C26H34N4 (P-1), at 2 GPa; PBE0; calculated electronic band gap: 2.92 eV
Al5Ni4 (I4/mmm); PBEsol; DOS within ~0.2 eV of E_F: 0.390 states/eV per atom
AlCr4Mo (F-43m, no. 216); r²SCAN+rVV10; V/N: 12.6 Å3/atom
Cd2SeO (P-4m2); r²SCAN+D3(BJ); E_form: -0.91 eV per atom
VBr3 (C2/m, no. 12), spins alternating (100) planes; HSE06+D3(BJ); maximum spin magnetic moment on a single atom: 1.890 μ_B; energy relative to the ferromagnetically initialized configuration: -7.98 meV per V atom
Zr2N2Te (Immm, no. 71); r²SCAN; calculated smallest valence-to-conduction band gap at the same k-point: 0.871 eV
β-Pt2Si, +2.25% shear strain between [1-100] and [0001]; PET-OMat-S (machine-learned potential); strain energy: 1.799 meV/atom; shear stress τ: 1.706 GPa
Ni3FeCr2 (P4/mmm, no. 123); PBEsol; lowest optical phonon frequency at Γ (imaginary shown as negative): 119.1 cm-1
RbBrF2 (R-3m, no. 166); SCAN; V/N: 26.1 Å3/atom
Al3InSbAs3 (P1, no. 1); PET-OMat-S (machine-learned potential); E_form: -0.32 eV per atom
Cr4RhPt (F-43m); TM; DOS within ~0.2 eV of E_F: 0.946 states/eV per atom
ZnAgCr4Se8 (F-43m, no. 216); TPSS; total magnetic moment per atom: 0.80 μB/atom
langasite-type SnGa5La3O14, -1% biaxial strain in the (0001) plane; r²SCAN; directional harmonic mean hole mass ⟨1/m_h*⟩⁻¹: 3.164 m_0; strain energy: 2.086 meV/atom; mean in-plane normal stress in the tension-positive convention: -2.164 GPa
CoTa (Pm-3m, no. 221); HISS (remark: not the ground state); calculated electronic band gap: 0.00 eV
Sr3NbN3 (Cmcm); PBEsol; conduction-band effective mass: 0.77 m_0
Ru3Ir3W2 (P-3m1, no. 164); HSE12s+SOC; calculated electronic band gap: 0.00 eV
Gd2S3-type Sc2O3 (Pnma); r²SCAN; V/N: 10.3 Å3/atom; vs expt.: Sc2O3 (Ia-3): volume = 11.89 Å³/atom (296 K, diffraction)
PbCsSb (P63mc, no. 186); MACE-MPA-0 (machine-learned potential); V/N: 44.7 Å3/atom
MnSr3N3 (P63/m, no. 176); r²SCAN; DOS within ~0.4 eV of E_F: 0.406 states/eV per atom; spin polarization near the Fermi level: 64.47 %; maximum spin magnetic moment on a single atom: 1.402 μ_B
inverse perovskite InSc3N, +1% uniaxial strain along [001]; r²SCAN; DOS within ~0.2 eV of E_F: 0.485 states/eV per atom; strain energy: 1.038 meV/atom; stress along the uniaxial loading direction (positive for tension): 1.965 GPa
AlNi2Cd (P4/mmm, no. 123); r²SCAN; ρ: 8.073 g/cm^3; average nearest-neighbor distance: 2.521 Å; a-axis length: 2.849 Å; lattice constant c: 6.508 Å; Cd-site bond length averaged over the 14 nearest neighbours: 2.848 Å
Al2Ni2AgCu (Amm2, no. 38); r²SCAN; ρ: 7.431 g/cm^3; average nearest-neighbor distance: 2.475 Å; a-axis length: 2.906 Å; b-axis lattice constant: 4.219 Å; lattice constant c: 12.49 Å; Ag-site bond length averaged over the 12 nearest neighbours: 2.710 Å
LiNbO3-type ZnTiO3 (R3c), +0.75% shear strain between [0001] and [1-100]; HSE06; average nearest-neighbor distance: 1.886 Å; shortest Ti–X distance (X in the first shell): 1.850 Å; distance from titanium to the furthest atom in its first coordination sphere: 1.854 Å
Pd2B (Pnnm, no. 58); SCAN+rVV10; DOS within ~0.2 eV of E_F: 0.260 states/eV per atom